{"formula": "La2Pt8P", "sg": "Amm2", "xc": "PET-OMAD-S (machine-learned potential)", "V/N [A^3/atom]": 18.3}
{"formula": "PuIn2", "sg": "P6/mmm", "xc": "GGA-PBEsol", "remark": "not the ground state", "V/N [A^3/atom]": 24.1}
{"formula": "Ag2SbInSe4", "sg": "Ama2", "xc": "MACE-MPA-0 (machine-learned potential)", "V/N [A^3/atom]": 30.5}
{"formula": "GaB4P5", "sg": "R3m", "case": "-1% biaxial strain in the (0001) plane", "xc": "GGA-PBEsol", "V/N [A^3/atom]": 12.8}
{"formula": "Cu5Au5Sn2", "sg": "P2", "case": "at 10 GPa", "xc": "HSE06 hybrid DFT", "V/N [A^3/atom]": 15.0}
{"formula": "barium zincate", "sg": "P3121", "case": "-2.4% biaxial strain in the (10-10) plane", "xc": "HSE06 hybrid DFT", "V/N [A^3/atom]": 16.5, "experimental value": "unstrained BaZnO2 (P3121): volume = 17.00 Å³/atom (diffraction)"}
{"formula": "HgPb4SSe4", "sg": "I4/m", "xc": "r2SCAN meta-GGA", "V/N [A^3/atom]": 27.9}
{"formula": "BiSH", "sg": "P3m1", "xc": "rev-vdW-DF2", "V/N [A^3/atom]": 18.2}